First-principles data

With MACE-MPA-0 (machine-learned potential), we obtain for tetragonal Zn2RuLa3 (P4/mmm, No. 123) (under biaxial strain of -0.8% in the (001) plane) (remark: without LO-TO splitting) an ω_max(Γ) of 109 1/cm.
Calculations on monoclinic GeO2 (germanium(IV) oxide) (C2/m, No. 12) with DFT-PBEsol (remark: without LO-TO splitting) yield an ω_max(Γ) of 811 1/cm. In the lab, GeO2 (rutile-type, P42/mnm) shows a highest zone-centre phonon of 873 cm⁻¹ (300 K, micro-Raman spectroscopy).
Calculations on rhombohedral SnNiF6 (R-3, No. 148) (under 10 GPa pressure) with MACE-MPA-0 (machine-learned potential) (remark: without LO-TO splitting) yield an ω_max(Γ) of 627 1/cm.
Calculations on trigonal Ag2LaCaAs2 (P-3m1, No. 164) with PET-OMat-S (machine-learned potential) (remark: without LO-TO splitting) yield an ω_max(Γ) of 190 1/cm.
Calculations on hcp elemental iron (P6_3/mmc, No. 194) (under biaxial strain of +1.5% in the (11-20) plane) with DFT-r2SCAN (remark: without LO-TO splitting) yield an ω_max(Γ) of 309 1/cm.
Calculations on tetragonal Al2BAs3 (I-4m2, No. 119) (under biaxial strain of +1.5% in the (001) plane) with DFT-r2SCAN (remark: without LO-TO splitting) yield an ω_max(Γ) of 580 1/cm.
With PET-OMAD-S (machine-learned potential), we obtain for BeHg2ZnS4 (P3m1) (remark: without LO-TO splitting) an ω_max(Γ) of 582 1/cm.
With PET-MAD-S 1.6 (machine-learned potential), we obtain for tetragonal AlIn2As2Sb (I-4m2, No. 119) (remark: without LO-TO splitting) an ω_max(Γ) of 338 1/cm.
Calculations on NiWSe4 (P2/c) with DFT-HSE06 (remark: without LO-TO splitting) yield an ω_max(Γ) of 267 1/cm.
Calculations on 1T-hafnium(IV) selenide (P-3m1, No. 164) (-1.6% [11-20] uniaxial strain) with HSE06+D3(BJ) (remark: without LO-TO splitting) yield an ω_max(Γ) of 238 1/cm.
Calculations on Ti2Pt2NiCuAl2 (P-4m2) with SevenNet-l3i5 (machine-learned potential) (remark: doubtful: it relaxed to a cell whose proportions differ from the given one's by over 8%; without LO-TO splitting) yield an ω_max(Γ) of 326 1/cm.
With EAM (force field), we obtain for trigonal Al2CuPt3 (P3m1, No. 156) (remark: doubtful: it relaxed to a cell whose proportions differ from the given one's by over 8%; without LO-TO splitting) an ω_max(Γ) of 271 1/cm.